DFT results

1. Na3PaF8 in I4/mmm, +1.2% uniaxial strain along [001]: SevenNet-l3i5 (machine-learned potential) atomic volume 14.1 A^3/atom; vs lab value: unstrained Na3PaF8 (I4/mmm): volume 13.79 Å³/atom (diffraction)
2. Mo6GaP in Pm-3: DFT (PBE) atomic volume 14.8 A^3/atom